Task: estimate the DFT-PBEsol result for the cobalt vanadium oxide CoVO4 (Cmmm) (+0.5% (010) biaxial strain).
Answer: volume 9.1 Å3/atom

Task: estimate the GFN1-xTB (tight binding) result for In2Ga3N5 (R3m).
Answer: volume 14.5 Å3/atom

Q: What does SevenNet-l3i5 (machine-learned potential) give for ordered K0.5Li0.5TaO3 (R3) (+1.5% (0001) biaxial strain)?
A: The volume is 13.1 Å3/atom.

Task: estimate the GFN1-xTB (tight binding) result for ordered AlP0.5As0.5 (R3m) (-1% (0001) biaxial strain).
Answer: volume 21.1 Å3/atom

Q: What does PET-MAD-S 1.6 (machine-learned potential) give for ordered Hf0.25Zr0.5Ti0.25N (Pmm2)?
A: The volume is 11.4 Å3/atom.

Task: estimate the vdW-DF2 result for Ba3Hf2SnO9 (P4/mmm).
Answer: volume 15.6 Å3/atom

Experimentally, unstrained Au5Sn (R32) has a volume of 17.88 Å³/atom (diffraction).
Task: estimate the DFT-PBEsol result for ζ′-Au5Sn (-0.8% (10-10) biaxial strain).
Answer: volume 17.8 Å3/atom

In experiments on Se (P21/c) at ambient pressure, the volume is 30.28 Å³/atom (diffraction).
Q: What does DFT (LDA) give for elemental selenium (C2/m) (under 4.5 GPa)?
A: The volume is 21.3 Å3/atom.